Calculations on γ-Ge3N4 (Fd-3m) with PBE yield a bulk modulus of 213 GPa. Measurements on Ge3N4 (Fd-3m) find a bulk modulus of 322 GPa (laser ultrasonics).

With PBEsol, we obtain for corundum-type Ti2O3 (R-3c) a magnetic moment per atom of 0.00 μ_B/atom.

With r2SCAN, we obtain for CsSbSe2 (P21/c) a formation energy from the elements of -0.84 eV per atom.

With optB86b-vdW, we obtain for wolframite-type magnesium wolframate a unit-cell edge length a of 4.700 Å, a lattice constant b of 5.707 Å, a unit cell dimension c of 4.945 Å and a lattice angle β of 90.52 deg. When it is measured, a = 4.689, b = 5.675, c = 4.928 Å (wolframite, powder x-ray diffraction, on the paper's own axes).

Calculations on monoclinic nickel tungsten oxide with r2SCAN yield a mean atomic volume of 10.6 Å³/atom. In experiments on it, the volume is 10.65 Å³/atom (diffraction).

Calculations on C15 YFe2 (Fd-3m) with r2SCAN yield a unit-cell edge length a of 7.364 Å. Experimentally, it has a = 7.356 Å (MgCu2 type).

With r2SCAN+rVV10, we obtain for sodium metaborate (R-3c) a unit-cell edge length a of 11.830 Å and a unit cell dimension c of 6.255 Å. Experiment gives NaBO2 (R-3c) a = 11.93, c = 6.46 Å.

With PBE, we obtain for rock-salt baria (Fm-3m) a bulk modulus of 69 GPa. As measured, it has a bulk modulus of 66.2 GPa (halite, isothermal).